r2SCAN meta-GGA run on Al2SSe2 (Imm2) finished: calculated band-gap energy = 2.75 eV
the study of a defect in DD-RSH-CAM (with r2SCAN's lattice and size correction) run on Mg3ZnO4 (magnesium zinc oxide) (Cm), Cu_i finished: donor ionisation energy EC − ED calculated with DD-RSH-CAM = 0.47 eV, defect acceptor ionization energy EA − EV from DD-RSH-CAM = 5.95 eV, DD-RSH-CAM depth of the defect's deepest level from the nearer band edge = 3.00 eV
r2SCAN meta-GGA run on Zn2SnSe4 (zinc tin selenide) (I-4) finished: incompressibility = 40 GPa
TASK run on RbSm2CuSe4 (Cmcm) (remark: 4f levels left out) finished: calculated difference between the minimum direct gap and the fundamental gap with the TASK functional = 0.11 eV
r2SCAN+U run on LiO4SiV (Cmcm), Vac_Si^{×}, Si-rich chemical potentials finished: E_f = 6.43 eV
r2SCAN meta-GGA run on LaTaN3 (lanthanum tantalum nitride) (Imma), (001) face finished: surface formation energy = 0.35 J m⁻²
r2SCAN meta-GGA run on O4SeTl2 (Pnma) finished: average volume per atom = 18.9 A^3/atom [expt.: volume = 18.91 Å³/atom (diffraction)]
r2SCAN+rVV10 run on Hg5Ga2Se8 (mercury gallium selenide) (I-4m2) finished: enthalpy of formation = -0.39 eV atom⁻¹
HSE06 hybrid DFT run on Rb-Au-Sn compound Rb3AuSn4 (Pmmn) finished: calculated direct gap Eg^dir = 1.21 eV, calculated band gap in the presence of spin-orbit coupling = 0.95 eV
r2SCAN meta-GGA run on B2 PdSc(110) finished: surface formation energy = 1.28 J m⁻²
r2SCAN meta-GGA run on Fe5Co6Ge (iron cobalt germanide) (Immm) finished: mean energy for a set of vacant lattice sites = 1.46 eV
r2SCAN meta-GGA run on Cu2S2SeSn (Cmc21) finished: enthalpy of formation = -0.39 eV atom⁻¹